DFT results

| Formula | Symmetry | Case | Functional | Remark | Result | experiment |
|---|---|---|---|---|---|---|
| Co8SiGe3 | Imm2 | at 4 GPa | DFT (PBEsol) | - | longest Ge–neighbour distance in the first coordination sphere 2.574 Å; volumetric change -1.602 % | - |
| CuPt-type In₀.₅Ga₀.₅P | - | (0001) plane strained biaxially by -2% | DFT-LDA | - | mean atomic volume 21.6 Å³ per atom | - |
| hexagonal In₂GaAlS₆ | P6̄m2 | under 2 GPa | DFT (PBEsol) | - | volumetric change -2.261 % | - |
| hexagonal MoRu | P6̄m2 | uniaxially strained by +2% along [112̄0] | DFT (PBE) | - | calculated band-gap energy 0.00 eV | unstrained Mo0.5Ru0.5 (alloy): band gap 0 eV (a metal, no gap) |
| orthorhombic W₃MoS₆Se₂ | Imm2 | (010) plane strained biaxially by +1% | GFN1-xTB (tight binding) | - | orientationally averaged effective hole mass (harmonic average) 0.871 m0; strain energy Es 2.313 meV atom⁻¹; ⟨σ∥⟩ (tension positive) 2.078 GPa | - |
| rocksalt silver(I) bromide | - | starting from the halite prototype | r2SCAN meta-GGA | - | polycrystalline longitudinal elastic wave velocity vl 3.024 km s⁻¹; polycrystalline shear wave velocity 1.253 km s⁻¹; elastic-constant Debye temperature TD 145.9 K | longitudinal speed of sound 2.9 km/s, Debye temperature 140 K (calorimetric, fit at T near theta/2) |
| rhombohedral LuCoFeO₄ | R3m | - | PET-OMat-S (machine-learned potential) | - | Hill-averaged shear modulus GH 56.93 GPa; VRH Young's modulus 151.7 GPa; elastic stiffness coefficient c11 236.2 GPa; elastic stiffness coefficient c12 121.9 GPa; elastic stiffness coefficient c13 111.4 GPa; elastic stiffness coefficient c33 199.4 GPa | - |
| rocksalt titanium mononitride | - | - | rSCAN | - | mean atomic volume 9.5 Å³ per atom | volume 9.51 Å³/atom (diffraction) |
| MgCo2O3 | Imm2 | - | SevenNet-0 (machine-learned potential) | not the ground state; without LO-TO splitting | highest optical phonon frequency at Γ 484 cm^-1 | - |
| trigonal LN | - | (0001) plane strained biaxially by +1.5% | PET-MAD-S 1.6 (machine-learned potential) | - | strain energy Es 3.246 meV atom⁻¹; ⟨σ∥⟩ (tension positive) 3.066 GPa | - |
| hexagonal NaCdP | P6₃mc | - | PET-OMAD-S (machine-learned potential) | - | elastic stiffness coefficient c44 8.23 GPa; ν_VRH 0.254; polycrystalline longitudinal elastic wave velocity vl 3.920 km s⁻¹; polycrystalline shear wave velocity 2.252 km s⁻¹; elastic-constant Debye temperature TD 254.6 K | - |
| monoclinic ordered In₀.₅Al₁.₅O₃ | Cm | - | DFT (PBE) | - | avg. NN distance at the In site (4 neighbors) 2.005 Å | - |